First-principles data

Task: estimate the DFT-PBE result for In$_2$Zn$_3$ in #166.
Answer: volume per atom 21.6 Å3/atom

Q: What does DFT-PBEsol give for zinc-blende SnC?
A: The volume per atom is 15.9 Å3/atom.

Task: estimate the PET-OMat-S (machine-learned potential) result for W$_2$Te in #164.
Answer: volume per atom 18.7 Å3/atom

Task: estimate the CHGNet 0.3.0 (machine-learned potential) result for La2FeAlO6 in R-3 (-1.5% biaxial strain in the (0001) plane) (remark: not the ground state).
Answer: volume per atom 11.6 Å3/atom

Task: estimate the MACE-MPA-0 (machine-learned potential) result for Ga2AlInAs3Sb in Pmm2 (-3% biaxial strain in the (010) plane).
Answer: volume per atom 25.4 Å3/atom

Task: estimate the DFT (LDA) result for CdGeS$_2$ in #140.
Answer: volume per atom 23.4 Å3/atom

Task: estimate the MACE-MPA-0 (machine-learned potential) result for CuRu$_2$LiO$_6$ in #155.
Answer: volume per atom 10.2 Å3/atom

Task: estimate the PBE+D3(BJ) result for rock-salt CdTe in Fm-3m (-1.5% biaxial strain in the (001) plane).
Answer: volume per atom 26.8 Å3/atom
Experiment gives unstrained CdTe (F-43m) a volume of 34.01 Å³/atom (diffraction).